| Crystal | Space group | System | experiment | Theory | Remark | Result |
|---|---|---|---|---|---|---|
| 1T-titanium diselenide | P-3m1 | Te(Ti), substituted fraction x = 1/9 | - | r²SCAN+D3(BJ) | - | energy of substitution 4.3 eV |
| Ca-Mg-Al compound CaMg8Al4 | C2/m | Ca(Al) (q = 0), 26 atoms per supercell | - | r²SCAN | - | density of states within about 0.4 eV of the Fermi energy 0.390 states/eV per atom |
| BaLaNO | Pmc21 | - | - | rVV10 | doubtful: it relaxed to a cell whose proportions differ from the given one's by over 8% | theoretical widest band gap in the vicinity of the Fermi level 0.947 eV; theoretical energy gap between occupied and unoccupied states 0.947 eV |
| indium gallium antimonide (InGa2Sb3) | C2221 | (010) facet, 9.4 Å thin film | - | PBEsol+D3(BJ) | doubtful: the cells may differ in a second way, such as a distortion that only some of them made, so their differences needn't come from the stated change | density of states within about 0.2 eV of the Fermi energy 0.377 states/eV per atom |
| rubidium silver mercury telluride (RbAgHgTe2) | C2/m | (100) facet, 13.7 Å thin film | - | PET-OMAD-S (machine-learned potential) | - | surface energy σ 0.2 J/m2 |
| Sc3Pt2 | - | (10-10) film, about 12 Å thick, with Ag for the outermost Pt | - | HSE12s | - | workfunction 3.8 eV |
| WSnS2Te2 | Cm | Sb(Te) (9-fold site), substituted fraction x = 1/12 | - | rVV10 | - | density of states within about 0.4 eV of the Fermi energy 0.453 states/eV per atom |
| tetragonal SrTiO3 | I4/mcm | Rh substituting for Sr, 1 in 8 | SrTiO3 (perovskite, I4/mcm): band gap = 3.25 eV (single crystal, 8 K, time-gated photoluminescence) | GGA-PBEsol | - | theoretical widest band gap in the vicinity of the Fermi level 0.382 eV; theoretical energy gap between occupied and unoccupied states 0.382 eV |
| Ta-Nb-Ni compound TaNbNi | Fmmm | (110) facet, 4.2 Å thin film | - | HSE | - | workfunction 4.0 eV |
| chalcopyrite-type zinc germanium phosphide | - | Rh(Zn), 10% Rh substitution | - | r²SCAN | - | cell parameter a 5.472 angstrom; cell length c 10.59 angstrom; avg. dopant–NN distance (4 neighbors) 2.268 angstrom; relative change in mean atomic volume -0.348 % |
| Fe-Pd-Zn compound FePd2Zn | - | slab cut parallel to the (110) plane, approx. thickness 8 Å, Ag instead of the outermost Zn | - | GGA-PBEsol | - | magnetic moment 0.9 Bohr magnetons per atom |
| Y-Ag-In compound YAgIn5 | P4/mmm | Cu(Ag), substituted fraction x = 1/4 | - | r²SCAN | - | cell parameter a 4.776 angstrom; cell length c 7.430 angstrom; avg. dopant–NN distance (8 neighbors) 2.771 angstrom; relative change in mean atomic volume -1.521 % |
| Mg-Au-Cu-Al compound MgAu4CuAl2 | R-3m | (10-10) facet, 3.9 Å thin film | - | GGA-PBEsol | - | workfunction 4.3 eV |
| L12 Fe3Pt | Pm-3m | Ni substituting for Pt, 1 in 8 | - | GGA-PBEsol | - | energy of substitution 0.5 eV |
| ordered ZnS0.25Se0.75 | P-43m | V(Zn) (q = 0), 32 atoms per supercell, pure elements as reference | - | GGA-PBEsol | - | defect formation energy 3.3 eV |
| magnesium gold phosphide (MgAuP) | P3m1 | (11-20) facet, 10.3 Å thin film | - | HSE | - | theoretical bandgap energy 0.5 eV |
| rubidium gallium iodide (Rb4GaI5) | I4 | (100) facet, 16.9 Å thin film | - | r²SCAN | - | average distance from each atom to its closest neighbor 3.415 angstrom; film thickness t from the outermost nuclear positions 16.30 angstrom; separation of the closest pair of atoms 2.938 angstrom |
| ordered BaIrSn0.5Si0.5 | P4mm | V(Ir) (q = 0), 24 atoms per supercell | - | HSE12s | - | density of states within about 0.4 eV of the Fermi energy 0.503 states/eV per atom |
| lead dioxide | Pnnm | - | PbO2 (P42/mnm): volume = 13.88 Å³/atom (diffraction) | GGA-PBEsol | - | mean atomic volume 14 A^3/atom |
| CuIn5S4Se4 | P-42m | Sb(Se), substituted fraction x = 1/8 | - | r²SCAN | - | cell parameter a 5.717 angstrom; cell length c 11.46 angstrom; avg. dopant–NN distance (3 neighbors) 2.778 angstrom; relative change in mean atomic volume 1.109 % |
| Ti-Ir-Rh compound Ti2Ir3Rh3 | P-6m2 | Mn(Ti) (site 2 of 2), substituted fraction x = 1/6 | - | r²SCAN | - | cell parameter a 5.463 angstrom; cell length c 4.367 angstrom; avg. dopant–NN distance (12 neighbors) 2.709 angstrom; relative change in mean atomic volume -0.386 % |
| Zr3NbSe8 | R-3m | sheet, 1 layer | - | LDA | - | density of states within about 0.2 eV of the Fermi energy 0.388 states/eV per atom |
| titanium silicide (Ti2Si) | P-62m | (10-10) facet, 17.7 Å thin film | - | GGA-PBEsol | - | surface energy σ 2.6 J/m2 |
| MgBeZnTe3 | P3m1 | - | - | r²SCAN | - | formation energy from the elements -0.6 eV atom⁻¹ |
| IrNiCu5 | Cm | - | - | vdW-DF-C09 | - | theoretical bandgap energy 0.0 eV |
| yttrium tetraboride | P4/mbm | S(B) (site 2 of 3), 3.12% S substitution | - | SCAN | - | density of states within about 0.4 eV of the Fermi energy 0.130 states/eV per atom |
| MgCd4S5 | I-4 | - | - | r²SCAN | - | formation energy from the elements -1.0 eV atom⁻¹ |
| YTlSeTe(11-20) surface | P-6m2 | 6.3 Å thin film | - | PET-OMAD-S (machine-learned potential) | - | surface energy σ 0.6 J/m2 |
| La2NiSn4 | Amm2 | (010) surface, 9.0 Å film | - | MACE-MPA-0 (machine-learned potential) | - | surface energy σ 0.9 J/m2 |
| Pb3Sn3S2Se4 | P-3m1 | - | - | GGA-PBEsol | doubtful: the k-points may have missed a band edge, or a crossing of bands | theoretical energy gap between occupied and unoccupied states 0.024 eV |
| Zr4TiC4N | Imm2 | - | - | PET-OMat-S (machine-learned potential) | - | G_Hill 157.0 GPa; Young's modulus (Voigt–Reuss–Hill average) 381.6 GPa; largest normal-mode wavenumber at the simulation cell's Brillouin-zone center 630.8 cm⁻¹; mixing energy relative to Ti5C4N and Zr5C4N in the Immm structure 34.91 meV per atom; VRH Poisson's ratio 0.215; aggregate compressional wave velocity VP 8.237 km s⁻¹ |
| LiCu2SbSe4 | I-42m | Pb(Sb), substituted fraction x = 1/4 | - | HSE | - | energy of substitution 0.6 eV |